Computed values

Formula & Symmetry & System & Method & Remark & Calculated bandgap [eV] & experiment \\
\hline
FeSi-type RuSi & P213 & at 1.5 GPa & PBEsol0 & doubtful: the step to a band edge, which was taken from another method's bands, may not hold here & 1.34 & RuSi (P213) at ambient pressure: band gap 0.31 eV (activated resistivity) \\
2H-SnS2 & P-3m1 & at 6 GPa & GW (G0W0@PBE) & - & 1.46 & SnS2 (2H, P-3m1) at ambient pressure: band gap 2.2 eV (indirect) \\
Ta2NbN3 & P-6, hexagonal & - & optB88-vdW & - & 0.00 & - \\
RuPtPdNi & Pmmm, orthorhombic & +3% shear strain between [001] and [010] & DFT-PBE & - & 0.00 & - \\
InGaO3 & Cm, monoclinic & +3% uniaxial strain along [001] & rSCAN & - & 1.74 & unstrained InGaO3 (β-Ga2O3 type, C2/m): band gap 3.3 eV (approximate) \\
8H-zinc(II) sulfide & - & - & HSE06@PBE & - & 3.34 & band gap 3.83 eV (8H) \\
Zr4Ru2N & Fd-3m, cubic & at 16 GPa & DFT (LDA) & - & 0.00 & - \\
Cd2InSbO2 & I4/mmm, tetragonal & at 5 GPa & WC & - & 0.00 & - \\
tetragonal SrHfO3 & I4/mcm & - & DFT-r2SCAN & - & 4.59 & SrHfO3 (cubic perovskite, Pm-3m): band gap 6.1 eV \\
Zr2CN & P4/mmm, tetragonal & +3% uniaxial strain along [001], other dimensions held & DFT-PBEsol & - & 0.00 & - \\
HfGeSi2O8 & Cmm2, orthorhombic & - & RPBE & - & 2.29 & - \\
monoclinic lithium metazirconate & - & +1.5% biaxial strain in the (001) plane & HSE06@PBE & - & 5.84 & unstrained Li2ZrO3 (C2/c): smallest direct gap 5.5 eV (powder, UV-vis diffuse reflectance) \\
Mo2S2TeSe & P3m1, trigonal & -0.5% uniaxial strain along [11-20] & rev-vdW-DF2 & - & 0.29 & - \\
BaSrZr2O6 & P4/mmm & +1.5% biaxial strain in the (001) plane, other dimensions held & PBE0@PBE & - & 5.66 & - \\
CsInCl4 & P42/nmc, tetragonal & -2.25% biaxial strain in the (001) plane, other dimensions held & DFT-PBEsol & - & 3.69 & - \\
Hf2P & P-62m, hexagonal & +1.5% biaxial strain in the (0001) plane & DFT-r2SCAN & - & 0.00 & - \\